DFT results

crystal  space group  theory  r2SCAN gap without SOC [eV]  observed
SrAu2F12  P-4m2, No. 115  r2SCAN meta-GGA  2.29  -
ordered Cd0.5Zn0.5Se  I-42d, No. 122  r2SCAN meta-GGA  1.40  Cd0.5Zn0.5Se (alloy, F-43m): band gap = 2.1 eV (experimental value quoted from Adachi's 2009 compilation)
Sr2P2Se6  P2_1/c, No. 14  r2SCAN meta-GGA  2.59  -
CsSrTaO4  P21/m  r2SCAN meta-GGA  4.71  -
SiH3Te  P-1  r2SCAN meta-GGA  0.34  -
Ag3NbBr2Cl6  C2/m, No. 12  r2SCAN meta-GGA  0.95  -
C7H8Br2  P-1, No. 2  r2SCAN meta-GGA  1.95  -
SrGeV2O8  C2/m, No. 12  r2SCAN meta-GGA  3.43  -
Sr2CaWN4  Pmn2_1, No. 31  r2SCAN meta-GGA  2.46  -
Cs2Li2SnCl6  C2/m, No. 12  r2SCAN meta-GGA  3.68  -
titanite-type CaGe2O5  C2/c  r2SCAN meta-GGA  3.47  -
Rb6O(AsO4)Cl  F-43m, No. 216  r2SCAN meta-GGA  2.01  -
Ca2WO5  C2  r2SCAN meta-GGA  3.94  -
Cs2K2TeO5  P4_2/mnm, No. 136  r2SCAN meta-GGA  2.87  -
C22H28K2O14  P-1, No. 2  r2SCAN meta-GGA  2.97  -
C42H22N8O2  C2, No. 5  r2SCAN meta-GGA  0.80  -
CdAl2Te2Se2  P1  r2SCAN meta-GGA  2.26  -
PtGaTaO6  P4_2nm, No. 102  r2SCAN meta-GGA  1.52  -
Rb2PbCl6  Fm-3m, No. 225  r2SCAN meta-GGA  1.48  -
K4AuBrCl2  P2/m, No. 10  r2SCAN meta-GGA  3.54  -
ZnSnAs2  P-4m2, No. 115  r2SCAN meta-GGA  0.17  ZnSnAs2 (chalcopyrite, I-42d): band gap = 0.73 eV (at Γ)
C2H6BaN8O4  C2/c, No. 15  r2SCAN meta-GGA  4.09  -
Y2MoSiO8  I-4, No. 82  r2SCAN meta-GGA  2.65  -
K2CaSi2O5(CO3)  P6_322, No. 182  r2SCAN meta-GGA  4.55  -